Simulation summary

At the PBEsol level, a slab model of the (010) surface of Ag6Au2Sb (about 13 Å thick (on the ordered crystal's own axes), with Mg for the outermost Ag) shows an average nearest-neighbor distance ⟨dNN⟩ of 2.798 Å, a distance between the outermost atomic planes of 11.73 Å and a nearest-neighbour separation between a substitutional atom and the host film of 2.695 Å.
According to r²SCAN+SOC, B2 AlGd (Pm-3m) has a N(E) within ~0.2 eV of EF of 0.358 states/eV per atom, a largest local magnetic moment (spin contribution) of 6.840 μB and a magnitude of the largest atomic orbital magnetic moment of 0.013 μB.
At the DD-r²SCANH level, a Sn dopant on a vanadium site (10-fold site) in orthorhombic V3SrO7 (Pmmn) (1 in 12) shows a calculated max. energy gap near EF of 4.411 eV, a calculated HOMO-LUMO energy gap ΔEHL of 4.411 eV, a M_tot per cell of 11 μB and a largest local magnetic moment (spin contribution) of 1.046 μB.
According to rVV10, the neutral Te vacancy (site 3 of 7) in trigonal ordered WS0.25Te1.75 (P3m1) (36-atom cell) has a calculated HOMO-LUMO energy gap ΔEHL of 0.000 eV.
At the HSE06 level, monoclinic Mg3SbAs5 (Cc) (remark: doubtful: it includes the strain energy of another functional's geometry) shows an enthalpy of mixing ΔH_mix from the Cmce end members MgSb2 and MgAs2 of 15.89 meV atom⁻¹.
According to PBEsol, a Be dopant on a Li site in tetragonal CdLiRbS2 (I-4m2) (1 in 5) has a calculated max. energy gap near EF of 1.937 eV and a calculated HOMO-LUMO energy gap ΔEHL of 0.000 eV.
According to PBEsol, a neutral Sb-on-As antisite defect (site 3 of 3) in monoclinic Ga7P3As3Sb (Cm) (42-atom cell, from the pure elements) (remark: doubtful: it relaxed to a cell whose proportions differ from the given one's by over 8%) has a defect formation enthalpy ΔHf of 0.66 eV.
At the r²SCAN+rVV10+SOC level, the neutral N vacancy in cubic Zr3MgN (Pm-3m) (35-atom cell, from the pure elements) (remark: doubtful: it includes the strain energy of another functional's geometry) shows a defect formation enthalpy ΔHf of 4.78 eV.
According to r2SCAN, the (100) monoclinic GaSr2SbP surface (P2_1/m) (20.9 Å film) (remark: doubtful: the cells may differ in a second way, such as a distortion that only some of them made, so their differences needn't come from the stated change) has an electron work function of 3.07 eV.
According to OFR2, a neutral Mg-on-Ag antisite defect in rhombohedral AgPd2RhMg4 (R-3m) (32-atom cell) has a N(E) within ~0.4 eV of EF of 0.406 states/eV per atom.
At the HSE06 level, a neutral Ni-on-Au antisite in ScNi4Au (F-43m) (24-atom cell) shows a N(E) within ~0.4 eV of EF of 0.356 states/eV per atom, a spin polarization near the Fermi level of -47.01 %, a M_tot per cell of 7.223 μB and a largest local magnetic moment (spin contribution) of 1.275 μB.
At the r2SCAN level, orthorhombic Mn2Sr2O5 (Pbam) (remark: not the ground state) shows an a of 5.523 Å, a b-axis length of 10.84 Å and a lattice parameter c of 3.800 Å. When it is measured, a = 5.523, b = 10.761, c = 3.811 Å (diffraction, on the paper's own axes).
At the HSE06 level, a Ga dopant on a B site (10-fold site) in orthorhombic Mo5B3 (Fmmm) (1 in 12) shows a substitutional energy of 0.81 eV.
According to MS1, a sheet of Ni2SeS3 (P-3m1) (1 layer) (remark: doubtful: it includes the strain energy of another functional's geometry) has a formation enthalpy of -0.27 eV atom⁻¹.
According to optPBE-vdW, Ba3BiO (R-3m) has a N(E) within ~0.4 eV of EF of 0.546 states/eV per atom.
According to vdW-DF2, tetragonal AgTi2Zr3 (P4/mmm) (remark: doubtful: it includes the strain energy of another functional's geometry) has a formation enthalpy of 0.01 eV atom⁻¹.
At the EV93 level, monoclinic ordered W0.2Mo0.8SSe (Cm) shows a calculated Eg of 1.07 eV.
At the MACE-MPA-0 (machine-learned potential) level, tetragonal NiGa7Co8 (I4/mmm) (close pair) shows a pairwise interaction energy ΔE_int (positive = repulsive) of 0.209 eV.
At the LDA level, the (100) tetragonal Ga2PdRhLa surface (P4/nmm) (8.7 Å film) (remark: doubtful: it includes the strain energy of another functional's geometry) shows a γ_surf of 1.46 J m⁻².
According to GLLB-SC, orthorhombic Ga2BaTe4 (Cccm) has a hole effective mass mh* harmonically averaged over directions of 0.526 m0.
According to SevenNet-l3i5 (machine-learned potential), the (11-20) rhombohedral Co3Rh2 surface (R-3m) (10.3 Å film) has a γ_surf of 2.02 J m⁻².
At the SOGGA11 level, rhombohedral NiPd2Co (R3m) shows a N(E) within ~0.4 eV of EF of 1.295 states/eV per atom, a spin polarization near the Fermi level of -50.10 % and a largest local magnetic moment (spin contribution) of 1.842 μB.
At the PBEsol level, the (11-20) hexagonal AlNi2Nb surface (P6_3/mmc) (10.0 Å film) shows a γ_surf of 2.50 J m⁻².
According to PBEsol, a Li dopant on a Pd site in tetragonal PdNb2 (P4/nmm) (1 in 8) has a N(E) within ~0.4 eV of EF of 0.826 states/eV per atom.